Benchmark for C6H9BBr3P (P21/c)

### Volume
| source | value | notes |
|---|---|---|
| r2SCAN+rVV10 | 13.63 Å³/atom | calculated |
| measured | 14.34 Å³/atom | 143 K, diffraction |